LDA (VWN) gives SnZnTe2 (I4/mcm, tetragonal) a density of states within about 0.2 eV of the Fermi level of 0.454 states/eV per atom.
revTPSS gives TaGa3 (I4/mmm) a density of states within about 0.2 eV of the Fermi level of 0.227 states/eV per atom and a mean Fermi velocity of 4.425 10⁵ m/s.
HSE06@PBE gives sodium selenide (Na2Se) (P6_3/mmc, hexagonal) a calculated smallest direct gap of 1.890 eV.
PBEsol gives CrMoN2 (P-3m1, trigonal) (biaxially strained by -1% in the (0001) plane) a density of states within about 0.2 eV of the Fermi level of 0.635 states/eV per atom, a mean Fermi velocity of 4.656 10⁵ m/s, an energy relative to the unstrained cell of 4.125 meV/atom and a mean in-plane stress, positive in tension of -7.553 GPa.
PET-OMAD-S (machine-learned potential) predicts that Sc3BTl (Pm-3m) has a volume of 19.8 Å³ per atom. Measurements on it find a volume of 18.47 Å³/atom (diffraction).
LDA gives ordered W0.5Mo0.5N (P-3m1, trigonal) (biaxially strained by +2.4% in the (0001) plane) a density of states within about 0.2 eV of the Fermi level of 0.456 states/eV per atom and a mean Fermi velocity of 6.937 10⁵ m/s.
PBE gives an isolated sheet of SnCdSe2 (+3% uniaxial strain along the shortest lattice vector) a hole mass (harmonic mean over directions) of 0.699 m_e, an energy relative to the unstrained cell of 3.351 meV/atom and a uniaxial stress, positive in tension of 0.664 N/m.
PET-OMat-S (machine-learned potential) gives Li2SnN2 (P-3m1, trigonal) (+1% uniaxial deformation along [0001]) an energy relative to the unstrained cell of 0.475 meV/atom and a uniaxial stress, positive in tension of 1.492 GPa.
RPBE gives ZnTiMoO6 (Cm) (remark: doubtful) a hole mass (harmonic mean over directions) of 3.436 m_e.
HSE06 predicts that Ga2AlAs3 (P3m1, trigonal) (biaxially strained by -2.4% in the (10-10) plane) has a calculated band gap of 1.42 eV.
LDA gives ordered Mg0.5Zn0.5O (P3m1, trigonal) (biaxially strained by +2% in the (0001) plane) a strain normal to the (0001) plane of -2.764 %.
LDA predicts that Sb2Se2Te (R-3m, rhombohedral) (biaxially strained by +3% in the (0001) plane) has a volume of 27.7 Å³ per atom. As measured, unstrained Sb2Se2Te (R3m) has a volume of 28.79 Å³/atom (diffraction).
WC gives ordered K0.5Cs0.5Cl0.5I0.5 (P4/mmm, tetragonal) (under an applied pressure of 1 GPa) (remark: doubtful) a hole mass (harmonic mean over directions) of 0.866 m_e.
PET-OMAD-S (machine-learned potential) predicts that InGaAlP3 (P3m1, trigonal) has a bulk modulus of 74 GPa.
PBE+D4 predicts that 3C-silicon carbide ([001]–[110] shear strain: +1.2%) has a hole mass (harmonic mean over directions) of 0.528 m_e, an energy relative to the unstrained cell of 1.177 meV/atom and a shear stress of 3.050 GPa. When unstrained SiC (3C, F-43m) is measured, the hole mass is 0.45 m_e.
PET-OMat-S (machine-learned potential) gives Cd2PCl (P3m1, trigonal) (using the Cd2AsCl cell parameters) a lowest optical phonon at the zone centre (negative if imaginary) of 33.17 cm⁻¹.
r2SCAN gives CaIn2 (P6_3/mmc, hexagonal) ((0001) biaxial strain, ε_∥ = +2.4%, ε_⊥ = 0) (remark: doubtful) an energy relative to the unstrained cell of 11.59 meV/atom.
MACE-MPA-0+D3(BJ) (machine-learned potential) gives Mn5SbO12 (C2/m, monoclinic) a volume of 12.3 Å³ per atom.
GW (G0W0@PBE) gives carbon (C) (Fd-3m, cubic) (biaxially strained by -3% in the (001) plane) a calculated band gap of 5.18 eV. Measurements on unstrained C (diamond, Fd-3m) find a band gap of 5.5 eV.
PBE+U predicts that α-nickel molybdate has a largest spin moment on one atom of 1.790 μB. In experiments on it, the ordered moment is 1.45 μB (for Ni, 1.5 K, neutron powder diffraction).
PBEsol gives ordered Hf0.25Zr0.75N (C2/m, monoclinic) a density of states within about 0.4 eV of the Fermi level of 0.314 states/eV per atom, a shear modulus (Hill average) of 157.5 GPa and a Young's modulus (Hill average) of 396.2 GPa.
GW (G0W0@PBE) predicts that YScGaN3 (P3m1) has a calculated band gap of 1.53 eV.
PBEsol gives ordered Ta0.5Nb0.5P (Imm2, orthorhombic) ((001) biaxial strain, ε_∥ = +3%, ε_⊥ = 0) a lowest optical phonon at the zone centre (negative if imaginary) of 146.4 cm⁻¹.
LDA gives Mg2Ni (Fm-3m, cubic) a volume of 17.9 Å³ per atom. Measurements on Mg2Ni (P6222) find a volume of 17.25 Å³/atom (diffraction).
LDA gives CdSnSeTe (R3m, rhombohedral) a density of states within about 0.2 eV of the Fermi level of 0.173 states/eV per atom and a mean Fermi velocity of 4.979 10⁵ m/s.
vdW-DF-C09 predicts that BaCu3Ru4O12 (Im-3) has a density of states within about 0.4 eV of the Fermi level of 0.794 states/eV per atom and a largest spin moment on one atom of 0.002 μB.
PET-OMat-S (machine-learned potential) gives Co3NiSi8 (C2/m, monoclinic) (biaxially strained by +0.8% in the (100) plane) an energy relative to the unstrained cell of 1.345 meV/atom and a mean in-plane stress, positive in tension of 2.073 GPa.
PBE predicts that ordered Cs0.5Li0.5TaO3 (R3m, rhombohedral) has a volume of 13.8 Å³ per atom.
SCAN gives Hf2Au (I4/mmm, tetragonal) a density of states within about 0.2 eV of the Fermi level of 0.332 states/eV per atom and a mean Fermi velocity of 5.305 10⁵ m/s.
PBE gives hafnium germanate (HfGeO4) (I4_1/a, tetragonal) (-1% uniaxial deformation along [100]) a lattice constant c of 10.62 Å, a density of 8.300 g/cm³, a mean distance to the nearest neighbour of 1.848 Å, a shortest distance from Ge to its first shell of neighbours of 1.791 Å, a longest distance from Ge to its first shell of neighbours of 1.794 Å and a mean transverse strain of 0.312 %. As measured, unstrained HfGeO4 (scheelite, I41/a) has a = 4.85, c = 10.5 Å.
revPBE gives TaMoCo6 (P-6m2) (-1.5% biaxial strain in the (0001) plane) a density of states within about 0.2 eV of the Fermi level of 0.972 states/eV per atom.
LDA gives an isolated sheet of TiSn2Se6 a calculated band gap of 0.00 eV.